Computed values

Th2SbN2 [I4/mmm], -1% biaxial strain in the (001) plane by CHGNet 0.3.0 (machine-learned potential) (remark: without LO-TO splitting) -> highest zone-center phonon 444 cm⁻¹
C₂TeZn₅ [P-62m], biaxially strained by -3% in the (0001) plane by MACE-MPA-0+D3(BJ) (machine-learned potential) (remark: without LO-TO splitting) -> highest zone-center phonon 569 cm⁻¹
FH₂La [P6/mmm], +0.8% uniaxial deformation along [11-20] by GGA-PBEsol (remark: without LO-TO splitting) -> highest zone-center phonon 1119 cm⁻¹
InN₆Sc₄Y [P4mm] by PET-OMat-S (machine-learned potential) (remark: without LO-TO splitting) -> highest zone-center phonon 627 cm⁻¹
Ga₂N₃Y [P-3m1], constrained to the YSc₂N₃ lattice by LDA (remark: without LO-TO splitting) -> highest zone-center phonon 557 cm⁻¹
K₂La₂OSb₂ [Imm2] by MACE-MPA-0 (machine-learned potential) (remark: without LO-TO splitting) -> highest zone-center phonon 336 cm⁻¹
indium monoantimonide, +2% equibiaxial strain in (111), other strain components zero by GGA-PBE (remark: without LO-TO splitting) -> highest zone-center phonon 159 cm⁻¹; vs observed: unstrained InSb (zinc blende, F-43m): highest zone-centre phonon = 180 cm⁻¹ (Raman spectroscopy)
Pt₂ScTi [Amm2] by MACE-MPA-0 (machine-learned potential) (remark: without LO-TO splitting) -> highest zone-center phonon 218 cm⁻¹
B4 magnesium monoxide, biaxially strained by +2% in the (10-10) plane by rigid-ion Morse (force field) (remark: without LO-TO splitting) -> highest zone-center phonon 606 cm⁻¹; vs observed: unstrained MgO (rocksalt, Fm-3m): highest zone-centre phonon = 396 cm⁻¹ (single crystal, 300 K, infrared spectroscopic ellipsometry)
ordered AlP₀.₈₇₅As₀.₁₂₅ [R3m] by PET-OMAD-S (machine-learned potential) (remark: without LO-TO splitting) -> highest zone-center phonon 464 cm⁻¹
ordered LuGaPSb₀.₅As₀.₅ [Pmm2] by SevenNet-0 (machine-learned potential) (remark: without LO-TO splitting) -> highest zone-center phonon 313 cm⁻¹
zinc-blende mercury(II) selenide [F-43m], +2.4% equibiaxial strain in (001), other strain components zero by Stillinger-Weber (force field) (remark: without LO-TO splitting) -> highest zone-center phonon 207 cm⁻¹; vs observed: unstrained HgSe (F-43m): highest zone-centre phonon = 133 cm⁻¹ (90 K, Raman scattering)
cubic disilver oxide by RPBE (remark: without LO-TO splitting) -> highest zone-center phonon 490 cm⁻¹; vs observed: highest zone-centre phonon = 540 cm⁻¹ (powder, 300 K, far-infrared absorption)
PbCaO2 [P-6m2] by GGA-PBE (remark: without LO-TO splitting) -> highest zone-center phonon 444 cm⁻¹
ordered Hg₀.₅Zn₀.₅Se [P3m1] by optB88-vdW (remark: without LO-TO splitting) -> highest zone-center phonon 215 cm⁻¹
Ag₂BiHg [F-43m] by PET-MAD-S 1.6 (machine-learned potential) (remark: without LO-TO splitting) -> highest zone-center phonon 73 cm⁻¹
BN₂Sb [R3m] by PET-OMat-S (machine-learned potential) (remark: without LO-TO splitting) -> highest zone-center phonon 882 cm⁻¹
GeSi2 [P3m1], -3% uniaxial strain along [0001] by PW91 (remark: without LO-TO splitting) -> highest zone-center phonon 491 cm⁻¹
ordered Cd₀.₅Zn₀.₅Se₀.₅Te₀.₅ [R3m], biaxially strained by +2.4% in the (10-10) plane by LDA (remark: without LO-TO splitting) -> highest zone-center phonon 181 cm⁻¹
PbSi5Ge5C [Cm] by GFN1-xTB (tight binding) (remark: without LO-TO splitting) -> highest zone-center phonon 735 cm⁻¹
chalcopyrite magnesium silicon arsenide by GGA-PBEsol (remark: without LO-TO splitting) -> highest zone-center phonon 389 cm⁻¹
AlIr₂Ti [P4/mmm] by LDA (remark: without LO-TO splitting) -> highest zone-center phonon 337 cm⁻¹
Pd2Au7Sn3 [P3m1] by PET-OMat-S (machine-learned potential) (remark: without LO-TO splitting) -> highest zone-center phonon 141 cm⁻¹
Mo₃N₄Ta₃ [P4mm], -0.5% uniaxial deformation along [110] by SevenNet-0 (machine-learned potential) (remark: without LO-TO splitting) -> highest zone-center phonon 554 cm⁻¹
lithium metaarsenite [P4mm] by rev-vdW-DF2 (remark: without LO-TO splitting) -> highest zone-center phonon 594 cm⁻¹
WTeO6 [P4mm] by PET-OMAD-S (machine-learned potential) (remark: without LO-TO splitting) -> highest zone-center phonon 946 cm⁻¹
wurtzite carborundum, biaxially strained by +1.5% in the (0001) plane by GGA-PBEsol (remark: without LO-TO splitting) -> highest zone-center phonon 815 cm⁻¹; vs observed: unstrained SiC (3-layer polytype, F-43m): highest zone-centre phonon = 795 cm⁻¹ (Raman)
NaLuO2 [I41/amd] by GGA-PBE (remark: without LO-TO splitting) -> highest zone-center phonon 432 cm⁻¹
1T-SnSe2 [P-3m1], +1.5% uniaxial strain along [11-20] by MACE-MPA-0+D3(BJ) (machine-learned potential) (remark: without LO-TO splitting) -> highest zone-center phonon 210 cm⁻¹
AlBi₃Fe₂O₉ [Cmmm] by PET-OMat-S (machine-learned potential) (remark: without LO-TO splitting) -> highest zone-center phonon 754 cm⁻¹
CdGeO₄Zn [Pmc2₁] by CHGNet 0.3.0 (machine-learned potential) (remark: without LO-TO splitting) -> highest zone-center phonon 627 cm⁻¹
GeO₄Ti [Cmmm], constrained to the SnGeO₄ lattice by GGA-PBEsol (remark: without LO-TO splitting) -> highest zone-center phonon 679 cm⁻¹